Ta₂NbAu₆ in R3̄m by PET-MAD-S 1.6 (machine-learned potential) => bulk modulus B0 181 GPa
HfNi₂Si₂ in I4/mmm by PET-OMAD-S (machine-learned potential) => bulk modulus B0 176 GPa
CdHg₄Zn₃Te₈ in P3m1 by PET-OMat-S (machine-learned potential) => bulk modulus B0 36 GPa
CaOs₂Al₃ in P4/mmm by HSE06 => bulk modulus B0 120 GPa
BaMg2Au2 in I4/mmm by HSE06 => bulk modulus B0 45 GPa
Ga₂GeTe in I4̄2d by PBEsol => bulk modulus B0 52 GPa
EuInAlGe₂ in P3m1 by HSE06 => bulk modulus B0 53 GPa
La6P4SeS in C2/m by PBEsol => bulk modulus B0 79 GPa
ScCu₅ in F4̄3m by MACE-MPA-0 (machine-learned potential) => bulk modulus B0 113 GPa
Mo₂PtRh in P4/mmm by PBEsol => bulk modulus B0 302 GPa
Ti₂NbGe₂Si₄ in C222 by PBEsol => bulk modulus B0 156 GPa
MoNiAl in P6̄m2 by EAM (force field) => bulk modulus B0 98 GPa
Ca₂ZnAl₃ in R3̄m by MACE-MPA-0 (machine-learned potential) => bulk modulus B0 55 GPa
LiAgPbF₆ in P312 by SevenNet-0 (machine-learned potential) => bulk modulus B0 32 GPa
Rh₃Al₅ in P4mm by PET-OMat-S (machine-learned potential) => bulk modulus B0 120 GPa
Sc₄Zn₃Ga in R3̄m by PET-MAD-S 1.6 (machine-learned potential) => bulk modulus B0 73 GPa
Sr₂CuZnO₄ in P4/mmm by PBEsol => bulk modulus B0 78 GPa
CsLiSO4 in F-43m by PBEsol => bulk modulus B0 41 GPa
Cd₂HgZnSe₃S in Pmm2 by MACE-MPA-0 (machine-learned potential) => bulk modulus B0 44 GPa
Ba₂AgCuAs₂ in P6̄m2 by SevenNet-0 (machine-learned potential) => bulk modulus B0 43 GPa
fcc Y by PET-OMAD-S (machine-learned potential) => bulk modulus B0 37 GPa; vs measured: Y (hcp, P63/mmc): bulk modulus 40 GPa (equation of state fit)
YB₂C₂ in I4/mcm by PET-OMAD-S (machine-learned potential) => bulk modulus B0 182 GPa; vs measured: YB2C2 (P4/mbm): bulk modulus 116 GPa (polycrystal)
MgCd2S3 in Immm by PET-OMAD-S (machine-learned potential) => bulk modulus B0 79 GPa
W3Rh5 in Amm2 by PBEsol => bulk modulus B0 318 GPa
Ru5TiSi4 in P4/mmm by SevenNet-l3i5 (machine-learned potential) => bulk modulus B0 251 GPa
Ti2S3Te in Pmn21 by rVV10 => bulk modulus B0 33 GPa
Mg₃ZnSi₂ in Pn3̄m by HISS => bulk modulus B0 62 GPa
CsTiO₆Cl in P312 by LDA => bulk modulus B0 73 GPa
SrMg₂Se₃ in Immm by PBEsol => bulk modulus B0 55 GPa
TiNb₃ in P4/nmm by PBEsol => bulk modulus B0 159 GPa
EuLa₂Ga₃ in P4/mmm by r2SCAN => bulk modulus B0 49 GPa
Pb₂BiInS₅ in Cmc2₁ by PET-MAD-S 1.6 (machine-learned potential) (remark: doubtful: it relaxed to a cell whose proportions differ from the given one's by over 8%) => bulk modulus B0 26 GPa